{"formula": "BiPSSr4", "sg": "I4mm", "xc": "HSEsol", "calculated direct band gap [eV]": 0.976}
{"formula": "GaSSeTl", "sg": "P6_3mc", "case": "under uniaxial strain of +3.6% in the [11-20] direction", "xc": "PBEsol+D3(BJ)", "calculated direct band gap [eV]": 0.211}
{"formula": "C5FeO5", "sg": "C2/c", "xc": "HSE06+D3", "calculated direct band gap [eV]": 4.937}
{"formula": "Cd3Mg2Se4Te", "sg": "Imm2", "xc": "evGW0@PBEsol", "calculated direct band gap [eV]": 1.736}
{"formula": "O6Pb2WZn", "sg": "Fm-3m", "xc": "PBEsol", "calculated direct band gap [eV]": 2.740}
{"formula": "F6InKLi2", "sg": "R-3", "xc": "PBEsol", "calculated direct band gap [eV]": 5.705}
{"formula": "Ba2La2O5", "sg": "P21/c", "case": "+1.5% biaxial strain in the (001) plane", "xc": "GW (G0W0 from PBEsol)", "calculated direct band gap [eV]": 5.459}
{"formula": "GaS", "sg": "R-3m", "case": "under uniaxial strain of +1.2% in the [11-20] direction", "xc": "B3PW91", "calculated direct band gap [eV]": 2.819, "experiment": "GaS (3-layer polytype, R-3m): band gap = 2.55 eV (film, room-temperature photoluminescence)"}
{"formula": "CsTaBr6", "sg": "R-3", "xc": "MS-PBEl", "calculated direct band gap [eV]": 2.439}
{"formula": "C20H10N2", "sg": "P-1", "case": "at 4.5 GPa", "xc": "DD-RSH-CAM", "calculated direct band gap [eV]": 1.569}
{"formula": "F3O4SbSn3", "sg": "R3", "case": "with the lattice vectors of Sn3AsO4F3", "xc": "LAK", "calculated direct band gap [eV]": 3.263}
{"formula": "C3H3N7S3", "sg": "P-1", "case": "at 4.5 GPa", "xc": "HSE06+D3", "calculated direct band gap [eV]": 1.333}